{"formula": "TaNbW4Mo10", "sg": "P4/mmm", "xc": "PET-OMAD-S (machine-learned potential)", "transverse speed of sound in a polycrystal [km/s]": 2.721, "elastic Debye temperature [K]": 363.3}
{"formula": "TiTaAl4", "sg": "Cmcm", "case": "Ag substituting for Ti, 1 in 6", "xc": "DFT-LDA", "density of states within about 0.4 eV of the Fermi level [states/eV per atom]": 0.444}
{"formula": "Cd2GeAs4", "sg": "Pnma", "case": "Al dopant on an As site (Al_As) (3-fold site), substitution level 1/16", "xc": "HSE06 hybrid DFT", "calculated widest gap near the Fermi level [eV]": 0.622, "calculated gap between filled and empty levels [eV]": 0.622}
{"formula": "strontium stannate", "sg": "Imma", "case": "Ca dopant on a Sr site (Ca_Sr), substitution level 1/6", "experiment": "undoped SrSnO3 (Pnma): optical gap 4.1 eV (roughly, an indirect gap, at an unstated temperature)", "xc": "DFT-LDA", "calculated widest gap near the Fermi level [eV]": 1.939, "calculated gap between filled and empty levels [eV]": 1.939}